Rb2CrF6 [Fm-3m]
functional: revTPSS
atomic volume: 18.0 Å³/atom
observed: volume 17.20 Å³/atom (diffraction)

CoMnO3 [R-3], +0.8% biaxial strain in the (0001) plane
functional: MACE-MPA-0 (machine-learned potential)
remark: not the ground state
atomic volume: 10.5 Å³/atom

In3P2As [Imm2]
functional: PET-MAD-S 1.6 (machine-learned potential)
atomic volume: 26.6 Å³/atom

Co2Cu2Si [Ccc2]
functional: DFT-PBE
atomic volume: 12.1 Å³/atom

Ru2Co2PtAl5 [P4mm], +1.2% uniaxial strain along [001]
functional: MACE-MPA-0 (machine-learned potential)
atomic volume: 13.1 Å³/atom

Ga4N3P [P3m1]
functional: GFN1-xTB (tight binding)
atomic volume: 15.6 Å³/atom

BeGeCTe [I212121], -2.4% uniaxial strain along [100]
functional: PET-OMAD-S (machine-learned potential)
atomic volume: 16.5 Å³/atom

Na2HCl [R-3m]
functional: DFT-PBEsol
atomic volume: 18.3 Å³/atom

LaYSc2O6 [P-3m1], -1% biaxial strain in the (0001) plane
functional: DFT-PBE
atomic volume: 14.3 Å³/atom

MoReS6 [P4/m], at 8 GPa
functional: DFT-PBEsol
atomic volume: 19.1 Å³/atom

NaGe2N3 [Cmc21], -0.75% uniaxial strain along [010]
functional: MACE-MPA-0 (machine-learned potential)
atomic volume: 12.6 Å³/atom

SnSSe [C2/m], -2.25% uniaxial strain along [010]
functional: PBE+D3(BJ)
atomic volume: 23.8 Å³/atom

ScAl4BN6 [Cm], at 3 GPa
functional: DFT-PBE
atomic volume: 10.3 Å³/atom

cubic CsPbF3
functional: DFT-PBE
atomic volume: 23.5 Å³/atom
observed: volume 21.77 Å³/atom (diffraction)

Al4TeSe2S [P3m1]
functional: DFT (LDA)
atomic volume: 24.5 Å³/atom

Zn3PAs [P-6m2]
functional: PBE+D3
atomic volume: 20.0 Å³/atom